First-principles data

With r²SCAN, we obtain for GaCdON (Pca2₁, #29) a calculated minimum direct energy gap of 0.87 eV.
With HSE06, we obtain for distorted inverse spinel VCuLiO₄ a calculated minimum direct energy gap of 3.46 eV. When it is measured, the optical gap is 2.15 eV (single crystal, along b, ellipsometry on cooling).
With r2SCAN+rVV10, we obtain for In₂MgPbI₆ (R3, #146) a calculated minimum direct energy gap of 2.47 eV and a calculated band gap in the presence of spin-orbit coupling of 1.97 eV.
With HSE06, we obtain for NdBr3 (Cmcm) (remark: 4f levels left out) a calculated minimum direct energy gap of 3.86 eV.
With HSE06, we obtain for MoK₃N₃ (Cmcm, #63) a calculated minimum direct energy gap of 2.20 eV and a calculated band gap in the presence of spin-orbit coupling of 2.18 eV.
Calculations on PuMg₄N₅ (I4/m, #87) with r²SCAN yield a calculated minimum direct energy gap of 1.24 eV and a calculated band gap in the presence of spin-orbit coupling of 0.90 eV.
Calculations on Na2Eu(CO3)F3 (Pbca) with HSE06 yield a calculated minimum direct energy gap of 3.08 eV.
With HSE06, we obtain for Cs₂ThN₆O₁₈ (P2₁/c, #14) a calculated minimum direct energy gap of 5.81 eV, a calculated band gap in the presence of spin-orbit coupling of 5.80 eV and a calculated lowest direct energy gap with spin–orbit effects of 5.80 eV.
With HSE06, we obtain for GdSF (P4/nmm, #129) a calculated minimum direct energy gap of 2.24 eV. In the lab, it shows a band gap of 2.53 eV (optical absorption edge).
Calculations on KCsF₃ (P2₁/m, #11) with r²SCAN yield a calculated minimum direct energy gap of 1.47 eV.
With HSE06, we obtain for ZrAg₂Sr₂S₅ (C2/m, #12) a calculated minimum direct energy gap of 1.47 eV and a calculated band gap in the presence of spin-orbit coupling of 1.16 eV.
With HSE06, we obtain for Au₄Rb₃Fr (R3̄m, #166) a calculated minimum direct energy gap of 1.86 eV, a calculated band gap in the presence of spin-orbit coupling of 0.52 eV and a calculated lowest direct energy gap with spin–orbit effects of 1.44 eV.
With HSE06, we obtain for CeSb3S6 (P21/m) a calculated minimum direct energy gap of 1.64 eV.
Calculations on V₂NpLi₃Se₆ (P1̄, #2) with r²SCAN yield a calculated minimum direct energy gap of 0.34 eV and a calculated band gap in the presence of spin-orbit coupling of 0.29 eV.
With HSE06, we obtain for hexagonal ZnLiSb (P6₃mc, #186) a calculated minimum direct energy gap of 1.06 eV, a calculated band gap in the presence of spin-orbit coupling of 0.81 eV and a calculated lowest direct energy gap with spin–orbit effects of 0.87 eV.
With GW (G0W0@r2SCAN), we obtain for ReBaH₉ (P6₃/mmc, #194) a calculated minimum direct energy gap of 6.15 eV, a renormalisation factor Z at the valence-band maximum of 0.80, a quasi-particle pole strength at the conduction band bottom of 0.82, a calculated band gap in the presence of spin-orbit coupling of 5.89 eV and a calculated lowest direct energy gap with spin–orbit effects of 5.89 eV.
Calculations on FeOF (Pmn2₁, #31) with HSE06 yield a calculated minimum direct energy gap of 3.99 eV.
With HSE06, we obtain for Rb2Na2IrO4 (P21/c) a calculated minimum direct energy gap of 2.53 eV.
Calculations on IrTlCsF₆ (P312, #149) with HSE06 yield a calculated minimum direct energy gap of 1.95 eV.
Calculations on K2SeCl8 (C2/m) with r2SCAN+rVV10 yield a calculated minimum direct energy gap of 2.18 eV.
With r²SCAN, we obtain for ScGdO₂ (R3̄m, #166) a calculated minimum direct energy gap of 0.78 eV.
Calculations on CuRb₂F₆ (I4/mmm, #139) with HSE06 yield a calculated minimum direct energy gap of 2.07 eV.
Calculations on Cs₄H₂ClF (Imma, #74) with HSE06 yield a calculated minimum direct energy gap of 4.32 eV and a calculated band gap in the presence of spin-orbit coupling of 4.24 eV.
Calculations on C₁₄H₁₀N₆O₄Zn (Cc, #9) with r2SCAN+rVV10 yield a calculated minimum direct energy gap of 3.62 eV.
Calculations on Ca3Fe4Mo6O24 (P-1) with HSE06 yield a calculated minimum direct energy gap of 1.75 eV.
Calculations on AuFrH₂ (R3̄m, #166) with HSE06 yield a calculated minimum direct energy gap of 4.32 eV, a calculated band gap in the presence of spin-orbit coupling of 3.93 eV and a calculated lowest direct energy gap with spin–orbit effects of 4.03 eV.
Calculations on Co2RhS4 (Imma) with HSE06 yield a calculated minimum direct energy gap of 1.51 eV.
Calculations on Ce₂GeAt₂ (P3̄m1, #164) with HSE06 yield a calculated minimum direct energy gap of 0.73 eV.
With HSE06, we obtain for PdZn₂O₄ (Imma, #74) a calculated minimum direct energy gap of 1.97 eV and a calculated band gap in the presence of spin-orbit coupling of 1.53 eV.
With HSE06, we obtain for PaMgLi₂Te₄ (P2/m, #10) a calculated minimum direct energy gap of 1.58 eV.
With r2SCAN+U+rVV10, we obtain for Sn₂MnRbCl₈ (P1̄, #2) a calculated minimum direct energy gap of 0.80 eV and a calculated band gap in the presence of spin-orbit coupling of 0.70 eV.
With HSE06, we obtain for ReNa₂N₃ (Cmc2₁, #36) a calculated minimum direct energy gap of 2.84 eV, a calculated band gap in the presence of spin-orbit coupling of 2.56 eV and a calculated lowest direct energy gap with spin–orbit effects of 2.72 eV.